First-principles data

Calculations on monoclinic NiScEr (100) (#6) (spin polarization neglected) with r²SCAN yield a surface energy of 1.33 J/m2.

Calculations on tetragonal MgLiOF (#129) with HSE06 yield a computed band gap of 7.15 eV.

With r²SCAN, we obtain for orthorhombic Ta3TiSi2 (111) (#65) a work function of 3.83 eV.

Calculations on orthorhombic TaZr3Ca23RbO32 (#38) with r²SCAN yield a volume of 14.7 Å³/atom.

Calculations on orthorhombic VRa2O2N2H (#62) with r2SCAN+D4 yield a density of 7.09 g/cm³ and an energy above competing phases of -43 meV/atom.

With HSE06, we obtain for orthorhombic Ge11Si6 (#44) a computed least direct gap of 1.50 eV, a computed band gap with spin-orbit coupling of 1.46 eV, a density of 3.76 g/cm³ and an energy above competing phases of 45 meV/atom.

Calculations on monoclinic V2TiO6 (#8) with r2SCAN+U yield a net moment of 0.00 μB/atom.

Calculations on monoclinic TaHoEu2O6 (001) (#14) with r²SCAN (remark: may be polar) yield a surface energy of 1.22 J/m2.

With the study of doping limits (r2SCAN, against HSE06's band edges), we obtain for rhombohedral CuErO2 (#166) a p-type doping limit above the valence-band top of -0.07 eV and a n-type doping limit below the conduction-band bottom of 1.66 eV.

In experiments on ZnGa2O4 (Fd-3m), the density is 6.1544 g/cm³. Calculations on spinel ZnGa2O4 (Fd-3m) with HSE06 yield a computed least direct gap of 4.60 eV, a density of 6.17 g/cm³ and an energy above competing phases of -51 meV/atom.

Calculations on Ti4V2O13 (C2/m) with r2SCAN+rVV10 yield a shear modulus of 43 GPa and a Young's modulus of 111 GPa.

With HSE06, we obtain for monoclinic Al3LiNaSbTe4 (#6) a computed band gap of 1.95 eV.

Calculations on monoclinic FeLiO2 (#12) (ion: Li, by: vacancy, directions: 1) with HSE06 (on a learned potential's structures, which DFT didn't relax again where its forces were small, with any size correction from that potential's own relaxations, and in HSE06's lattice) yield a migration barrier for Li by vacancies along the easiest path, by HSE06 of 0.17 eV.

With HSE06, we obtain for triclinic Ba6Mo5O24As (#2) a computed band gap of 1.94 eV.

Calculations on rhombohedral Bi3Ba7KTe3 (21-31) (#146) with r2SCAN+rVV10 (remark: may be polar) yield a surface energy of 0.63 J/m2.

Measurements on NiAl (CsCl structure (B2), Pm-3m) find a work function of 4.81 eV ((110) face, photoemission low-energy cutoff). With r²SCAN, we obtain for the (221) surface of B2 NiAl (Pm-3m) (no spin) a work function of 4.61 eV.